Computed values

| formula | space group | case | method | remark | result | observed |
|---|---|---|---|---|---|---|
| Cs₂PbSn₂Te₄ (010) | C2/m | 4.4 Å thick film | HSE03 | - | theoretical Eg^dir 1.271 eV | - |
| RbZnI₃ (001) | C2/m | 11.7 Å thick film | HSEsol | - | theoretical Eg^dir 4.389 eV | - |
| SnGe₄SSe₄ (112̄0) | R3m | 5.9 Å thick film | HISS | - | theoretical Eg^dir 1.503 eV | - |
| CaH₂PbO₂Br₂ (010) | Cm | 7.8 Å thick film | DFT (PBEsol) | - | theoretical Eg^dir 3.407 eV | - |
| Sr₄PbS₅ | I4/m | - | HSE06 hybrid DFT | - | theoretical Eg^dir 3.155 eV | - |
| Ba2AuP | Fm-3m | (110) surface, 8.3 Å film | HSE06 hybrid DFT | - | theoretical Eg^dir 0.738 eV | - |
| Cd₄SSe₂Te (100) | I4̄2m | 15.3 Å thick film | HSE06 hybrid DFT | doubtful: the cell's symmetry or starting geometry may have kept it from a lower structure | theoretical Eg^dir 1.136 eV | - |
| ZrS₂Br₂ | C2/m | nanosheet, 2L | HSE06+D3 | - | theoretical Eg^dir 2.515 eV | - |
| cadmium iodide | P3̄m1 | nanosheet, 4L | r2SCAN+D3(BJ) | - | theoretical Eg^dir 2.913 eV | CdI2 (P63mc): smallest direct gap = 3.8 eV (at an unstated temperature, by optical reflectivity, on a single crystal) |
| Fr2TeS2 | Cmc21 | (110) surface, 19.2 Å film | HSE06 hybrid DFT | - | theoretical Eg^dir 2.345 eV | - |
| K₃NbSe₂Te₂ (110) | Fmm2 | 8.1 Å thick film | HISS | - | theoretical Eg^dir 2.571 eV | - |
| BeZn₂Te₃ (100) | Imm2 | 4.2 Å thick film | HSE12 | - | theoretical Eg^dir 3.610 eV | - |
| InGa₂AsSb₂ (010) | Cm | 4.3 Å thick film | HSE06 hybrid DFT | - | theoretical Eg^dir 1.988 eV | - |
| Hf₃S₄Se₂ | P31m | nanosheet, 3L | HSEsol | - | theoretical Eg^dir 2.220 eV | - |
| CdBiS2Cl | C2/m | - | DFT-LDA | - | theoretical Eg^dir 1.582 eV | - |
| CsLiI₂ | P4/nmm | - | HISS | - | theoretical Eg^dir 5.236 eV | - |
| GaAl₂B₂N₅ (010) | Imm2 | 7.1 Å thick film | sX-LDA | - | theoretical Eg^dir 2.440 eV | - |
| thorium nitride iodide | P4/nmm | nanosheet, thickness 1 layer | MS2 | - | theoretical Eg^dir 3.042 eV | - |
| GaAl₂P₃ (110) | Cmc2₁ | 7.6 Å thick film | optB86b-vdW | - | theoretical Eg^dir 1.986 eV | - |
| Pb₂HgS₃ (100) | C2/m | 12.0 Å thick film | HISS+SOC | - | theoretical Eg^dir 1.890 eV | - |
| Cs₂PdH₂ (001) | Pnnm | 8.1 Å thick film | HISS+SOC | - | theoretical Eg^dir 2.313 eV | - |
| GeSc₂Te₄ (100) | I4̄m2 | 8.7 Å thick film | r2SCAN meta-GGA | - | theoretical Eg^dir 0.726 eV | - |
| In₄AlP₄As (100) | I4̄m2 | 8.3 Å thick film | r2SCAN meta-GGA | - | theoretical Eg^dir 1.562 eV | - |
| InGa4P2As3 | I-4m2 | - | HISS | - | theoretical Eg^dir 1.823 eV; directionally averaged hole effective mass (harmonic mean) 0.179 mₑ | - |